Calculated properties

DFT (PBE) gives V10RuPd4 intermetallic in P42/mnm an atomic volume of 14.1 Å3/atom.
DFT (PBE) gives Zn2SSe in P-4m2 an atomic volume of 22.0 Å3/atom.
When unstrained TiN (Fm-3m) is measured, the volume is 9.49 Å³/atom (diffraction). DFT (PBEsol) predicts that TiN (titanium nitride) in P63/mmc (-1% uniaxial strain along [11-20]) has an atomic volume of 9.5 Å3/atom.
DFT (PBEsol) gives Pd5Al3 intermetallic in Pbam an atomic volume of 14.1 Å3/atom.
PET-MAD-S 1.6 (machine-learned potential) predicts that HfSnS4 (hafnium tin sulfide) in Cmmm (at 0.5 GPa) has an atomic volume of 22.6 Å3/atom.
When Mg2La (Fd-3m) is measured, the volume is 28.14 Å³/atom (diffraction). DFT (PBE) predicts that C15 Mg2La in Fd-3m has an atomic volume of 28.2 Å3/atom.
DFT (PBE) gives half-Heusler TiPtGe in F-43m (+1.6% uniaxial strain along [001]) an atomic volume of 18.0 Å3/atom.
Experimentally, ReO3 (Pm-3m) has a volume of 13.02 Å³/atom (diffraction). PET-OMat-S (machine-learned potential) gives cubic ReO3 in Pm-3m an atomic volume of 13.6 Å3/atom.
PET-OMat-S (machine-learned potential) gives BeLa2Sb2S in P-6m2 an atomic volume of 34.9 Å3/atom.
DFT (PBEsol) predicts that AuPb2Sn2 intermetallic in Ccc2 has an atomic volume of 26.6 Å3/atom.
When InS (Pnnm) is measured, the volume is 23.29 Å³/atom (diffraction). DFT (PBEsol) gives InS (indium sulfide) in P63/mmc an atomic volume of 21.9 Å3/atom.
When GeS2 (I-42d) is measured, the volume is 22.88 Å³/atom (diffraction). RPBE+D3 gives GeS2 in P42/nmc an atomic volume of 23.2 Å3/atom.
In the lab, ThSi2 (I41/amd) shows a volume of 20.35 Å³/atom (diffraction). DFT (PBEsol) gives ThSi2 in I41/amd an atomic volume of 20.0 Å3/atom.
DFT (PBE) gives ordered W0.5Mo0.5 in R-3m (at 6 GPa) an atomic volume of 16.0 Å3/atom.
In the lab, unstrained SiO2 (P3121) shows a volume of 12.56 Å³/atom (diffraction). PET-OMAD-S+D3(BJ) (machine-learned potential) predicts that SiO2 in Pccn (+1% biaxial strain in the (100) plane) has an atomic volume of 13.8 Å3/atom.
DFT (PBEsol) gives TaRuCN in P3m1 an atomic volume of 10.5 Å3/atom.
EAM (force field) gives WTa6 intermetallic in Fmmm an atomic volume of 17.6 Å3/atom.
Experiment gives Sr2FeWO6 (P21/c) a volume of 12.57 Å³/atom (diffraction). PET-OMat-S (machine-learned potential) predicts that Sr2FeWO6 in Fm-3m has an atomic volume of 13.0 Å3/atom.
DFT (PBEsol) gives Cd2MnSeTe2 in Imm2 (-2% biaxial strain in the (001) plane) an atomic volume of 30.4 Å3/atom.
DFT (PBEsol) predicts that Mo2Ru2NiSi4 in P3m1 has an atomic volume of 15.0 Å3/atom.
PET-OMAD-S (machine-learned potential) gives BaSrTi2O6 (barium strontium titanium oxide) in P4mm (-2% biaxial strain in the (110) plane) an atomic volume of 11.9 Å3/atom.
DFT (PBE) gives ZrWO5 (zirconium tungsten oxide) in I4mm (at 4.5 GPa) an atomic volume of 19.0 Å3/atom.
DFT (PBE) predicts that NiRhCo2 intermetallic in R-3m has an atomic volume of 12.0 Å3/atom.
Experiment gives NbZn2 (P63/mmc) a volume of 15.02 Å³/atom (diffraction). DFT (PBEsol) predicts that NbZn2 in Fd-3m has an atomic volume of 14.4 Å3/atom.